Calculated properties

Ba2NdBiO6 (space group C2/m), (001) surface, ending in half a plane of Bi over 2 O, from the bulk band edges / HSE06 (remark: 4f levels left out) / E$_{vac}$ − E$_{VBM}$ 5.18 eV
Ca3Cu2Zn2As4 (space group P-3m1) / r2SCAN with HSE06 band edges / p-type limit of E$_F$ − E$_V$ -0.90 eV / n-type pinning energy below the conduction band minimum 0.54 eV
AlN$_{0.077}$P$_{0.923}$ (space group No. 216), randomly mixed alloy / r²SCAN / ⟨d$_{NN}$(Al–P)⟩ 2.37 Å / ⟨d$_{NN}$(Al–N)⟩ 2.00 Å
PtOF$_2$ (space group No. 29), electron self-trapping / r2SCAN+rVV10 (remark: no self-trapped carrier was found) / self-trapping energy 0.00 eV
wolframite-type ScTaO$_4$, scandium self-interstitial / HSE06 / luminescence band width at 300 K for capture of a hole by the defect with charge +2 0.56 eV
SrCo$_{0.25}$Mo$_{0.75}$O$_3$ (space group No. 123), randomly mixed alloy / r2SCAN+U (remark: The cell didn't keep the structure that is given, since the atoms of one kind of site moved 0.19 Å together, so its values are those of a distorted form; One of its two starts of the spins gave no result, and may have been far lower, so its energies are only upper limits) / mean magnitude of m$_s$(Co) inside atomic spheres 2.53 Bohr magnetons / mean magnitude of m$_s$(Mo) inside atomic spheres 0.64 Bohr magnetons
MgGeTeO$_6$ (space group No. 163), neutral oxygen vacancy, O-rich / r²SCAN / defect formation energy (no ionic relaxation) 4.32 eV / change in net magnetic moment 0.0 Bohr magnetons
GaSiSe (space group No. 166) / HSE06 / calculated E$_g$ (monolayer) 2.37 eV
CaGeO3 (space group I41/a), Cr on Ge's site, site 4a at 0 0.25 0.12 / r2SCAN with HSE06 band edges (remark: further charges may be stable) / full width at half maximum of the emission band at 300 K for electron capture at charge +2 0.73 eV
chalcopyrite-ordered GaSb$_{0.5}$As$_{0.5}$, (101) facet, half a layer of Ga termination above Sb / r2SCAN+rVV10 / surface energy σ 1.16 J m⁻²
A15 Ti$_3$Ir, (100) facet, half a layer of Ti$_2$Ir termination above Ti / r²SCAN / outward relaxation of surface Ti atoms relative to the slab center -0.28 Å / outward relaxation of surface Ir atoms relative to the slab center -0.30 Å
Mo$_4$O$_{11}$ (space group No. 7) / r2SCAN+U (remark: One structure of this formula that might lie lower, Mo4O11 (from the Materials Project, space group P2_1/c, with 60 atoms in its primitive cell), went uncalculated, so the energy above the hull may be too low) / hull distance 6 meV per atom